Q: What does HSE06 give for TlCaBr3 (Cmcm)?
A: The theoretical least direct gap is 4.75 eV.

Q: What does r2SCAN give for rhombohedral NaBiTi₂O₆ (BNT) (R-3, rhombohedral)?
A: The volume is 11.4 Å³ per atom.

Task: estimate the at 0 K, r²SCAN+rVV10 result for tetragonal CdInGaTe₄ (I-4, tetragonal).
Answer: largest clamped Pockels coefficient r 6.75 pm/V, clamped n³r in the best direction 164.0 pm/V and largest clamped n³r over the permittivity along the field 14.56 pm/V

Q: What does r²SCAN+rVV10 give for rhombohedral InGaSi₂Te₆ (R3, rhombohedral)?
A: The electron effective mass is 0.39 electron masses.

Q: What does HSE06 give for hexagonal Li₄CaSb₂ (P6₃/mmc, hexagonal)?
A: The theoretical least direct gap is 1.53 eV.

Task: estimate the r²SCAN+rVV10 result for trigonal Na₁₀Ba₂O₇ (P-3m1, trigonal).
Answer: magnetic moment 0.00 μB per atom

Task: estimate the r²SCAN+rVV10 result for monoclinic Sr(N₃)₂ (strontium diazide) (C2/m, monoclinic).
Answer: density 2.74 g/cm³ and cohesive energy 4.63 eV/atom
In experiments on Sr(N3)2 (Fddd), the density is 2.73 g/cm³.

Q: What does HSE06, on the structure from r²SCAN+rVV10, of the electrons alone, at long wavelengths give for K2BeF4 (Pnma)?
A: The refractive index in HSE06 is 1.382 and the birefringence in HSE06 is 0.007.

Q: What does r2SCAN give for MoTc2PH2 (P-6m2)?
A: The magnetic moment is 0.00 μB per atom.

Q: What does r2SCAN give for orthorhombic Na₂TaNbS₄ (Pmma, orthorhombic)?
A: The density is 5.23 g/cm³, the energy above competing phases is -2 meV/atom and the cohesive energy is 4.95 eV/atom.

Task: estimate the r²SCAN with independent particles and HSE06's gap result for SbOBr (P21/m).
Answer: absorption coefficient at 350 nm 16.98 per μm

Task: estimate the r2SCAN result for cubic titanium(II) hydride.
Answer: density 3.88 g/cm³, energy above competing phases -60 meV/atom, cohesive energy 3.66 eV/atom and states at Fermi level 0.50 per eV per atom
In the lab, it shows a density of 3.75 g/cm³ (fcc). In the lab, TiH2 (phase not stated) shows a cohesive energy of 3.59 eV per atom.

Q: What does HSE06 give for spinel Lu₂MgSe₄?
A: The theoretical least direct gap is 2.26 eV.

Task: estimate the r²SCAN+rVV10 result for trigonal TiO₂ (titanium(IV) oxide) (P-31m, trigonal).
Answer: energy above competing phases 80 meV/atom

Task: estimate the optB86b-vdW result for tetragonal CaY₂S₂F₄ (I4mm, tetragonal).
Answer: formation energy -3.42 eV per atom

Q: What does r2SCAN give for Rb2GeS3 (C2/m)?
A: The density is 2.43 g/cm³, the energy above competing phases is 104 meV/atom and the cohesive energy is 3.39 eV/atom.

Task: estimate the HSE06 result for cubic CsLi₂Sb (Fm-3m, cubic).
Answer: theoretical least direct gap 1.73 eV, density 3.98 g/cm³ and energy above competing phases 266 meV/atom

Task: estimate the r2SCAN result for monoclinic NaAlMo₂O₈ (sodium aluminum molybdate) (C2/c, monoclinic) (remark: without LO-TO splitting).
Answer: highest zone-center phonon 990 cm⁻¹

Q: What does r2SCAN give for PbMo6S8 (R-3) (remark: the magnetic order is undecided)?
A: The largest atomic moment is 0.13 μB, the magnetisation is 0.06 T, the size of the spin polarisation at Fermi level is 11 % and the lead of parallel spins over the best other order is 1 meV per magnetic atom.

Task: estimate the r2SCAN result for cubic LiTiPtIn (F-43m, cubic).
Answer: magnetic moment 0.00 μB per atom

Task: estimate the r2SCAN result for tetragonal CaGa₂Te₄ (I422, tetragonal).
Answer: highest vibration at Γ, without the longitudinal shift 236 cm⁻¹, share of the strongest infrared line in the strength of all 33 %, strength of the strongest infrared line 572 km/mol per formula unit and strength per volume of all the infrared lines 7.87 km/mol per Å³

Q: What does r2SCAN give for tetragonal HfZrCu (I4mm, tetragonal)?
A: The volume is 18.9 Å³ per atom.

Task: estimate the r²SCAN+rVV10, from the optical spectrum result for orthorhombic KBaGe₃Te (Cmcm, orthorhombic) (wavelength: 633, thickness: 10).
Answer: plasma energy of the free electrons 4.09 eV

Task: estimate the r2SCAN result for TiCrB4 (Immm).
Answer: largest atomic moment 1.97 μB, magnetisation 0.44 T, size of the spin polarisation at Fermi level 12 % and lead of parallel spins over the best other order 31 meV per magnetic atom

Task: estimate the r²SCAN, of the electrons alone, at long wavelengths result for ThCr2Si2-type BaCu₂S₂.
Answer: refractive index 2.891 and birefringence 0.110

Task: estimate the HSE06 result for rhombohedral BaCS₃ (R3m, rhombohedral).
Answer: theoretical band gap 1.78 eV

Q: What does r2SCAN give for hexagonal CaMgGa (P-62m, hexagonal)?
A: The volume is 24.2 Å³ per atom.

Q: What does HSE06 give for CdI2-type germanium(II) iodide (P-3m1, trigonal)?
A: The theoretical band gap is 2.56 eV.
In the lab, it shows a band gap of 2.59 eV (optical measurement).

Q: What does phonons alone in PBEsol, at 300 K give for delafossite PdRhO₂?
A: The mean free path of electrons at 300 K is 24.5 nm.

Task: estimate the PBEsol, quasi-harmonic to first order result for monoclinic Tm₂Cd₅Zn₂ (C2/m, monoclinic).
Answer: mean linear thermal expansion at 300 K by PBEsol 19.1 10⁻⁶/K, mean Grüneisen parameter at 300 K by PBEsol 2.02 and thermal pressure coefficient at 300 K by PBEsol 4.10 MPa/K

Task: estimate the r²SCAN with independent particles and HSE06's gap result for orthorhombic KWSbO₆ (Imma, orthorhombic).
Answer: electronic permittivity by independent particles 3.89, Abbe number 21.1, spread of the onset of absorption between polarisations 0.15 eV and absorption coefficient at 589 nm 0.00 per μm

Task: estimate the r²SCAN+rVV10 result for monoclinic NaBP₂O₇ (P2₁/c, monoclinic).
Answer: theoretical band gap 6.82 eV